Crystal	Symmetry	System	Functional	Remark	Calculated E_gap [eV]	expt.
Bi1 Sb1 Sn1 Te4	R3m, rhombohedral	2D sheet, layer number N = 1	HSEsol	-	0.88	-
Ba1 Cd2 P2(10-11)	P-3m1, trigonal	t_film = 3.4 Å	PBE0@PBE	-	2.43	bulk Ba1 Cd2 P2 (P-3m1): band gap 1.46 eV (powder, photoluminescence)
La2ThIr3Cd3	Amm2	-	DFT-PBEsol	-	0.00	-
Ag1 K1 O1	I4/mmm, tetragonal	-	DFT (LDA)	-	1.57	-
O2 Pb1 Sn1	P4mm, tetragonal	-	SCAN	-	0.80	-
ordered Ge₀.₅Sn₂.₅N₄	Pm, monoclinic	-	HSE06@PBE	-	1.41	-
Cr1 Mo3 N4(10-10)	P-3m1, trigonal	t_film = 7.4 Å	DFT-PBE	doubtful	0.00	-
Au1 Cu3 Sn4	P-3m1, trigonal	-	DFT-r2SCAN	-	0.00	-